First-principles data

crystal, space group, system, method, result, measured
zirconium disilicide(001) slab, No. 70, thickness t = 8.9 Å, RPBE, DOS within ~0.2 eV of EF 0.558 states/eV per atom, -
tungsten phosphide(100) slab, No. 109, thickness t = 6.4 Å, r2SCAN, calculated band gap 0.00 eV, "bulk WP (B31, Pnma): band gap = 0 eV (a metal, no gap)"
Hg₅S₂Se₂Te(100) slab, No. 44, thickness t = 6.5 Å, PBEsol, VBM depth below vacuum 5.11 eV, -
NbHf₂N₃, No. 71, "neutral Nb-on-Hf antisite, supercell size: 30 atoms, reference: pure elements", MACE-MPA-0 (machine-learned potential), E_f 1.49 eV, -
B₃NP₂(100) slab, No. 44, thickness t = 9.0 Å, r2SCAN, E_surf 1.14 J/m2, -
AlIn₅As₆, No. 1, "P atom occupying an As lattice site (site 4 of 6), 1/12 substitution", HSE03, calculated widest band gap in the vicinity of the Fermi level 0.615 eV; calculated E_gap (HOMO-LUMO) 0.615 eV, -
Ta2NbN3, P-6, "neutral Nb vacancy, 36-atom cell", PBE, DOS within ~0.4 eV of EF 0.196 states/eV per atom, -
3R-molybdenum ditelluride, -, "two-dimensional structure, 1 monolayer", rev-vdW-DF2, electron affinity (EA) 3.97 eV, "MoTe2 (P63/mmc): electron affinity = 4.14 eV (film, 5.6 nm, UPS valence edge combined with the Tauc gap)"